Simulation summary

When MnFe₃Co₂Pt₄ (space group Pmm2, orthorhombic) is calculated with DFT (r2SCAN), the crystallographic density Dx is 13.66 g cm⁻³, the mean nearest-neighbour distance is 2.596 angstrom, the a is 2.713 angstrom, the cell parameter along the b axis is 3.741 angstrom, the c is 13.42 angstrom and the average Pt-site bond length (12 nearest neighbors) is 2.695 angstrom.
We ran hybrid DFT (HSE06) on LiCa₂AgCl₆ (space group R3, rhombohedral) (+2% equibiaxial strain in (0001), other strain components zero) and found that its mean nearest-neighbour distance is 2.613 angstrom, its smallest first-neighbour distance of chlorine is 2.524 angstrom and its maximum distance from Cl to its first-shell neighbors is 3.223 angstrom.
When YNiAl₂ (space group Cmcm, orthorhombic) is calculated with DFT (r2SCAN), the volume is 18 Å³/atom.
When Mg₄Cd₂STe₅ (space group P3m1, trigonal) is calculated with hybrid DFT (HSE06), the computed Eg (direct) is 0.917 eV.
We ran DFT (LDA) on BaYMn₄P₄ (space group P4/mmm, tetragonal) (at p = 1.5 GPa) (remark: doubtful) and found that its magneto-crystalline anisotropy energy per atom (positive values indicate an easy axis) is -0.004 meV atom⁻¹, its K_MCA (> 0 for an easy axis) is -0.045 MJ/m³ and its orbital magnetic moment of the most magnetic element is 0.006 Bohr magnetons.
We ran PET-MAD-S 1.6 (machine-learned potential) on GeSi₅ (space group P3m1, trigonal) (+2.4% uniaxial strain parallel to [112̄0]) and found that its strain energy per atom is 5.130 meV atom⁻¹ and its σ (uniaxial, tension positive) is 3.278 GPa.
Experiment gives C4H5N3O5 (P-1) a volume of 9.84 Å³/atom (170 K, diffraction). When C₄H₅N₃O₅ (space group P1̄, triclinic) is calculated with r2SCAN+D3(BJ), the volume is 9 Å³/atom.
When unstrained Cu2GeSe3 (Cc) is measured, the band gap is 0.81 eV (300 K, optical absorption edge). When copper germanium selenide (space group Cc, monoclinic) (-1% uniaxial strain parallel to [100]) is calculated with hybrid DFT (HSE06), the computed bandgap is 0.5 eV.
When Ca3Mn2CoRu3Sb6 (space group F222) is calculated with WC (remark: doubtful: it includes the strain energy of another functional's geometry), the formation energy is -0.2 eV atom⁻¹.
We ran evGW0@r2SCAN on La₂TaNbO₈ (space group C2, monoclinic) and found that its computed bandgap is 5.9 eV.
We ran r2SCAN+D3(BJ) on C7H3F2N (space group P21/m) (at 2 GPa) and found that its maximum distance from N to its first-shell neighbors is 1.156 angstrom and its relative volume change is -11.06 %.
When InGaAl₂BAs₅ (space group Cm, monoclinic) is calculated with DFT-PBEsol, the formation energy is -0.2 eV atom⁻¹.
When Mg₂SnHg₂S₅ (space group R3m, rhombohedral) is calculated with hybrid DFT (HSE06), the average DOS within approximately ±0.2 eV of the Fermi level is 0.113 states/eV per atom.
When Fe₂Co (space group I4/mmm, tetragonal) is calculated with MEAM (force field), the volume is 12 Å³/atom.
We ran DFT (r2SCAN) on WTeO6 (space group P2/m) and found that its electron band mass is 0.46 mₑ.
When Ga4GeO4 (space group Cmc21) is calculated with DFT (r2SCAN), the directionally averaged hole effective mass (harmonic mean) is 2.487 mₑ.
When Co5CuTi6 (space group Cmmm) (-2% biaxial strain in the (100) plane) is calculated with DFT (r2SCAN), the magnetic moment is 0.3 μB per atom.
When KPrS₂ (space group R3̄m, rhombohedral) is calculated with PBEsol+SOC, the largest atomic spin magnetic moment is 1.855 Bohr magnetons and the max. abs. orbital moment on a single atom is 1.991 Bohr magnetons.
We ran hybrid DFT (HSE06) on AgCuHgGeTe₄ (space group I4̄, tetragonal) (+1.6% uniaxial strain parallel to [110]) and found that its computed Eg (direct) is 0.163 eV.
When WTi2VO8 (space group P2/m) is calculated with DFT (LDA), the magnetic moment is 0.2 μB per atom.
When CaSnCd₂O₄ (space group Aem2, orthorhombic) is calculated with DFT-PBEsol, the volume is 14 Å³/atom.
When MgCd₃SeTe₃ (space group P3m1, trigonal) is calculated with DFT-PBEsol (remark: without LO-TO splitting), the maximum zone-center phonon frequency (no LO-TO splitting) is 263 cm-1.
When ordered Sn₀.₅Ge₀.₅O (space group Pc, monoclinic) ((010) biaxial strain, ε = +0.5%) is calculated with rev-vdW-DF2, the photon energy at which the absorption coefficient reaches 10 μm⁻¹ is 2.915 eV, the optical reflectance for 589 nm light is 23.78 %, the n(589 nm) is 2.903, the Im(ñ) at 589 nm is 0.031, the n(193 nm) is 1.536 and the Im(ñ) at 193 nm is 1.234.
We ran hybrid DFT (HSE06) on In₃Al₂PSb₄ (space group Cm, monoclinic) (shear strain of +1.5% between the [010] and [001] directions) and found that its mean nearest-neighbour distance is 2.615 angstrom, its smallest first-neighbour distance of phosphorus is 2.391 angstrom and its maximum distance from P to its first-shell neighbors is 2.595 angstrom.
We ran SevenNet-l3i5 (machine-learned potential) on ScAsO4 (space group P21/c) and found that its bulk modulus is 174 GPa.
We ran PET-OMat-S (machine-learned potential) on LaZrP₂ (space group R3̄m, rhombohedral) (remark: without LO-TO splitting) and found that its maximum zone-center phonon frequency (no LO-TO splitting) is 322 cm-1.
When Mo₅Al₂C₂N (space group R3̄m, rhombohedral) is calculated with DFT (LDA) (remark: doubtful: it includes the strain energy of another functional's geometry), the formation energy is -0.2 eV atom⁻¹.
We ran hybrid DFT (HSE06) on Zn₆SnSiNF (space group F4̄3m, cubic) and found that its formation energy is 0.2 eV atom⁻¹.
We ran hybrid DFT (HSE06) on Ti5MoRu4 (space group P4/mmm) (+4.5% shear strain between [001] and [110]) and found that its average DOS within approximately ±0.2 eV of the Fermi level is 0.367 states/eV per atom, its strain energy per atom is 6.715 meV atom⁻¹ and its shearing stress (τ) is 3.328 GPa.
When MnFe₈Pt₃Pd₄ (space group P4mm, tetragonal) is calculated with TM, the magnetic moment is 1.8 μB per atom.
We ran GLLB-SC on BaPb₂Te₃ (space group P3̄m1, trigonal) ((0001) biaxial strain, ε = -0.5%) and found that its computed bandgap is 2.3 eV.
When CSe2 (space group P42/mnm) (at 3 GPa) is calculated with HSE06+D3, the volume is 25 Å³/atom.